When MgLaNi2As2 (P-3m1) is calculated with r2SCAN, the unit-cell parameter a is 4.123 Å, the unit cell dimension c is 7.047 Å, the D_calc is 6.890 g/cc and the avg. NN distance r_NN is 2.564 Å.
When Ni2ReRh5 (I4/mmm, No. 139) (P = 8 GPa) is calculated with PBEsol, the unit-cell parameter a is 3.755 Å, the unit cell dimension c is 14.27 Å, the D_calc is 13.51 g/cc, the avg. NN distance r_NN is 2.555 Å, the d_min(Re–first shell) is 2.624 Å and the longest Re bond length in the first coordination shell is 2.655 Å.
When Fe5Co3PtNi (P4mm) (-1% uniaxial strain along [110]) is calculated with PBEsol, the unit-cell parameter a is 2.673 Å, the unit cell dimension c is 15.97 Å, the D_calc is 10.33 g/cc, the avg. NN distance r_NN is 2.434 Å, the d_min(Pt–first shell) is 2.653 Å and the longest Pt bond length in the first coordination shell is 2.673 Å.
We ran r2SCAN on Sr4AuCu3 (Pmm2) and found that its unit-cell parameter a is 4.437 Å, its cell parameter along the b axis is 4.479 Å, its unit cell dimension c is 11.51 Å, its D_calc is 5.357 g/cc and its avg. NN distance r_NN is 2.881 Å.
When NbS2Se4Sn2 (P3m1, No. 156) is calculated with r2SCAN+D3(BJ), the unit-cell parameter a is 3.603 Å, the unit cell dimension c is 19.07 Å, the D_calc is 5.503 g/cc, the avg. NN distance r_NN is 2.655 Å, the d_min(Se–first shell) is 2.703 Å and the longest Se bond length in the first coordination shell is 3.477 Å.
We ran r2SCAN on GaSiTi6 (P-6m2, No. 187) and found that its unit-cell parameter a is 5.658 Å, its unit cell dimension c is 4.564 Å, its D_calc is 5.054 g/cc and its avg. NN distance r_NN is 2.757 Å.
We ran r2SCAN on Cu2HfSe5Sr2 (C2/m, No. 12) and found that its unit-cell parameter a is 13.55 Å, its cell parameter along the b axis is 4.031 Å, its unit cell dimension c is 9.567 Å, its D_calc is 6.206 g/cc, its avg. NN distance r_NN is 2.569 Å and its conventional unit cell angle β is 116.2 °.
Experiment gives unstrained AgGaTe2 (chalcopyrite, I-42d) a = 6.32, c = 11.983 Å (301 K, X-ray powder diffraction) and a density of 6.08 g/cm³ (298 K). When silver gallium telluride (I-42d, No. 122) (biaxially strained by +1.5% in the (001) plane) is calculated with HSE06, the unit-cell parameter a is 6.470 Å, the unit cell dimension c is 11.91 Å, the D_calc is 5.764 g/cc, the avg. NN distance r_NN is 2.690 Å, the d_min(Te–first shell) is 2.647 Å and the longest Te bond length in the first coordination shell is 2.817 Å.
We ran HSE06 on C4Hf2SiZr (P3m1, No. 156) (20% unlike-species pairs, P3m1 ordering) and found that its unit-cell parameter a is 3.507 Å, its unit cell dimension c is 10.96 Å, its D_calc is 7.464 g/cc and its avg. NN distance r_NN is 2.052 Å.
Measurements on unstrained CuAlO2 (CsCl2I type, R-3m) find a = 2.87, c = 16.98 Å. Measurements on unstrained CuAlO2 (rhombohedral, R-3m) find a density of 5.104 g/cm³ (X-ray). We ran HSE06 on delafossite copper aluminum oxide (R-3m, No. 166) (ε_[1-100] = +2%, uniaxial) and found that its unit-cell parameter a is 2.892 Å, its unit cell dimension c is 16.91 Å, its D_calc is 5.045 g/cc, its avg. NN distance r_NN is 1.874 Å, its d_min(O–first shell) is 1.864 Å and its longest O bond length in the first coordination shell is 1.934 Å.
When CCoPdY2 (P4/mmm, No. 123) (biaxially strained by -1% in the (001) plane) is calculated with r2SCAN, the unit-cell parameter a is 4.918 Å, the unit cell dimension c is 3.580 Å, the D_calc is 6.812 g/cc, the avg. NN distance r_NN is 2.308 Å, the d_min(Co–first shell) is 1.790 Å and the longest Co bond length in the first coordination shell is 1.790 Å.
When Fr2AgCl6 (Fm-3m) (at 1.5 GPa) is calculated with r2SCAN, the unit-cell parameter a is 10.10 Å, the D_calc is 4.944 g/cc, the avg. NN distance r_NN is 2.685 Å, the d_min(Cl–first shell) is 2.431 Å, the longest Cl bond length in the first coordination shell is 2.431 Å and the relative volume variation is -8.397 %.
We ran r2SCAN+D3(BJ) on AgBr6Pd (C2/m, No. 12) (biaxially strained by +1% in the (001) plane) and found that its unit-cell parameter a is 6.636 Å, its cell parameter along the b axis is 10.85 Å, its unit cell dimension c is 6.676 Å, its D_calc is 4.979 g/cc, its avg. NN distance r_NN is 2.513 Å and its d_min(Pd–first shell) is 2.493 Å.
Measurements on unstrained ErSiTi (P4/nmm) find a = 4.003 Å (powder X-ray diffraction). When ErSiTi (P4/nmm, No. 129) (biaxially strained by +2.4% in the (110) plane) is calculated with PBEsol, the unit-cell parameter a is 4.009 Å, the unit cell dimension c is 7.708 Å, the D_calc is 6.524 g/cc, the avg. NN distance r_NN is 2.753 Å, the d_min(Si–first shell) is 2.677 Å and the longest Si bond length in the first coordination shell is 3.332 Å.
We ran r2SCAN+rVV10 on F2MnS6 (C2/m, No. 12) (ferromagnetic (010) planes stacked antiferromagnetically) and found that its unit-cell parameter a is 8.939 Å, its cell parameter along the b axis is 10.47 Å, its unit cell dimension c is 3.544 Å, its D_calc is 2.856 g/cc and its avg. NN distance r_NN is 2.088 Å.
We ran r2SCAN on PdTa4V (Amm2, No. 38) and found that its unit-cell parameter a is 3.248 Å, its cell parameter along the b axis is 4.657 Å, its unit cell dimension c is 13.26 Å, its D_calc is 14.59 g/cc, its avg. NN distance r_NN is 2.706 Å and its d_min(Ta–first shell) is 2.641 Å.